We ran r2SCAN on platinum tin antimonide (Pt₂SnSb) in P6̄m2 and found that its intraband plasma energy at the r2SCAN level is 6.28 eV, its ρ(300 K) for 8 nm × 8 nm wire from r2SCAN is 24.0 μΩ·cm, its phonon-limited resistivity at 77 K from the Ziman formula (r2SCAN) is 3.20 μΩ·cm, its r2SCAN phonon-limited TCR at 300 K is 0.343 % per K, its Drude relaxation time at 300 K (r2SCAN) is 8.3 fs and its ρ_max/ρ_min over crystal directions is 2.10. We ran r2SCAN on CaInSn₂ intermetallic in P4/mmm and found that its ρ_calc is 6.19 g/cc, its ΔE vs. competing phases is 47 meV/atom, its cohesive energy E_c is 3.13 eV atom⁻¹ and its total DOS at the Fermi energy is 0.43 per eV per atom. We ran isotropic Eliashberg theory in PBEsol on AuCu3-type YbTl₃ and found that its isotropic Eliashberg T_c is 0.3 K. We ran r2SCAN on titanium niobium carbide (TiNbC₂) in P6₃/mmc and found that its ρ_calc is 6.40 g/cc, its cohesive energy E_c is 7.36 eV atom⁻¹ and its total DOS at the Fermi energy is 0.485 per eV per atom. We ran r2SCAN on copper(I) perrhenate (CuReO₄) in P3₁21 and found that its net spin moment is 0.00 μB/atom. In the lab, InSe (P-6m2) shows a band gap of 1.31 eV (4 K, near-band-edge photoluminescence peak). When ε-indium monoselenide in P6̄m2 is calculated with DD-r2SCANH with spin-orbit coupling, the theoretical band gap is 1.43 eV. We ran r2SCAN on Na₂GaAlSi₂O₈ in P4̄ and found that its max. k_t² is 7.0 %, its maximum longitudinal piezoelectric strain coefficient is 9.5 pC/N, its maximum longitudinal piezoelectric stress coefficient is 0.63 C/m², its highest e31,f of a substrate-clamped film is 1.00 C/m², its maximum piezoelectric voltage constant g_33 is 158.0 mV m/N and its largest ratio of the squared effective piezoelectric coefficient e31,f to the absolute permittivity is 15.4 GPa. When cesium auride oxide (Cs₃AuO) in P6₃/mmc is calculated with DD-r2SCANH with spin-orbit coupling, the theoretical band gap is 3.05 eV. When PbPt(CN)₄ in P2/c is calculated with HSE06, the theoretical band gap is 2.42 eV. When NaIn₂Sn intermetallic in P4/mmm is calculated with r2SCAN, the net spin moment is 0.00 μB/atom. We ran time-dependent LDA on chalcopyrite BeCN₂ in I4̄2d and found that its main EELS peak energy (TDDFT) is 31.3 eV. When Th2CoOsSi2 in Imm2 is calculated with r2SCAN, the net spin moment is 0.14 μB/atom. When titanium aluminum boride (Ti₂AlB₂) in P6̄m2 (compare: mixture) is calculated with PBE against the same mixture, the PBE energy relative to the mixture of competing phases is 8 meV/atom. We ran r2SCAN on PdAsSe in P213 and found that its ΔH_f is -0.38 eV atom⁻¹. We ran r2SCAN, for the best-conducting or the mean polarisation on kappa-Co3AlC in Pm-3m (remark: above a zero of ε1 at 0.93 eV that is too damped to count) and found that its lowest plasmon energy for the most conductive or the average polarisation is 17.13 eV. When RbCd₂Bi₂ intermetallic in I4/mmm is calculated with r2SCAN+rVV10, the V/N is 32.8 Å^3/atom. We ran r2SCAN on sodium strontium palladium hydride (NaSrPdH₃) in Imm2 and found that its ΔH_f is -0.37 eV atom⁻¹. We ran r2SCAN+rVV10 on Ba₂Pt intermetallic in Fm3̄m and found that its ρ_calc is 7.13 g/cc, its cohesive energy E_c is 4.19 eV atom⁻¹ and its total DOS at the Fermi energy is 0.57 per eV per atom. When Ge₁₉Sb₄I₄ in P4̄3n is calculated with r2SCAN+rVV10, the V/N is 24.1 Å^3/atom. When thallium copper telluride (TlCuTe) in P2₁3 is calculated with r2SCAN+rVV10, the net spin moment is 0.00 μB/atom. When CuBe2BS4 in Pmn21 (temperature: 300, bands: hse06, carriers: holes, doping: 19) is calculated with strained cells' levels (r2SCAN, without spin-orbit coupling), the deformation potential constant for holes is 1.9 eV. We ran r2SCAN on CoP2 in P21/c and found that its static ε_r is 29.6. We ran r2SCAN on Hf₃N₂S in R3̄m and found that its ρ_calc is 12.28 g/cc, its cohesive energy E_c is 6.99 eV atom⁻¹ and its total DOS at the Fermi energy is 0.095 per eV per atom. We ran r2SCAN on Ca₃Ir₂PtSn₃ intermetallic in P6̄2m and found that its ΔH_f is -0.69 eV atom⁻¹.